crystal  symmetry  system  experiment  method  remark  calculated band gap [eV]
cubic LaAlO3  Pm-3m  at 6 GPa  LaAlO3 (R-3c) at ambient pressure: band gap 5.6 eV (single crystal, optical measurement)  PBEsol+D3  -  3.48
intermetallic ScZrCo2In  Cmmm  at 2.5 GPa  -  GGA-PBEsol  -  0.00
BaSr2Ti3O9 (barium strontium titanium oxide)  P4/mmm  -  -  GGA-PBEsol  -  1.79
SnGeSi2O8  C2/m  -  -  mBJ  -  4.16
C15 ZrZn2  -  ε_[001] = -2%, uniaxial  unstrained ZrZn2 (cubic Laves, MgCu2 type, Fd-3m): band gap 0 eV (a metal, no gap)  GGA-PBE  -  0.00
SrAl2PbO6  I-42m  -  -  MS2  -  0.23
titanium orthosilicate  Cmmm  -  -  r2SCAN0  -  3.75
GaB4P5  Cm  -1.2% biaxial strain in the (001) plane  -  LAK  -  0.82
boron phosphate  P3121  at 15 GPa  -  GGA-PBE  -  7.73
Pb2ScTaO6  P4/mmm  -  -  GW (G₀W₀@PBE)  doubtful: the step to a band edge, which was taken from another method's bands, may not hold here  2.58
intermetallic WNbAl10  P312  -3% uniaxial deformation along [0001], cell otherwise fixed  -  rev-vdW-DF2  -  0.00
GeC7  P-43m  -  -  GGA-PBE  -  2.36
ScBi3O6 (scandium bismuth oxide)  P-3m1  -  -  GGA-PBE  -  1.03
C14 Laves phase NbFe2  P63/mmc  under biaxial strain of -3% in the (0001) plane  -  DFT-LDA  doubtful  0.00
ordered MoS0.5SeTe0.5  P3m1  at 8 GPa  -  PBE0  -  1.15
SrVN2 (strontium vanadium nitride)  P21/c  -  -  rSCAN  -  0.41
intermetallic PtPd2  P-3m1  -  -  LAK  -  0.00
NiAs-type PtSn  -  ε_[11-20] = -3%, uniaxial  unstrained PtSn (B8_1, P63/mmc): band gap 0 eV (a metal, no gap)  optB88-vdW  -  0.00
lanthanum oxytelluride  I4/mmm  -  -  PBE0  -  3.58
ZnTe5 (zinc telluride)  Pmna  cell parameters taken from CdTe5  -  optB88-vdW  -  0.00
WMo2S6 (tungsten molybdenum sulfide)  Cm  -  -  GW (G₀W₀@PBE)  -  1.16
Cs2AgYBr6 (cesium silver yttrium bromide)  P4/mmm  ordered P4/mmm structure with 67% unlike-atom pairs  -  B3LYP  -  3.80
K2SbNbO6  P4/mmm  under biaxial strain of -2.4% in the (001) plane  -  GGA-PBEsol  -  1.05
LiAgTa2O6 (lithium silver tantalum oxide)  R32  under biaxial strain of -1.5% in the (0001) plane  -  r²SCAN  -  2.23
ZrTi2NbN4 (zirconium titanium niobium nitride)  Cmmm  -  -  DFT-LDA  -  0.00
CdI2-type tin diselenide  -  under biaxial strain of +1% in the (0001) plane  unstrained SnSe2 (P-3m1): band gap 1.03 eV  GW (G₀W₀@LDA)  -  0.56
LiAgNb2O6 (lithium silver niobium oxide)  R3  -  -  HSE06@PBE  -  4.54
ordered Rb0.75Li0.25Ge  Pnma  -  -  HSE  -  1.64
ordered In0.8Al0.2As  R3m  -  -  rev-vdW-DF2  -  0.00
Pb2ZrSnO6 (lead zirconium tin oxide)  Fm-3m  at 2.5 GPa  -  GGA-PBEsol  -  2.46
WSSe  -  2D sheet  -  r²SCAN  -  1.80
Al3PAs2  I-4m2  ε_[100] = -1.5%, uniaxial  -  HSE06@PBE  -  2.02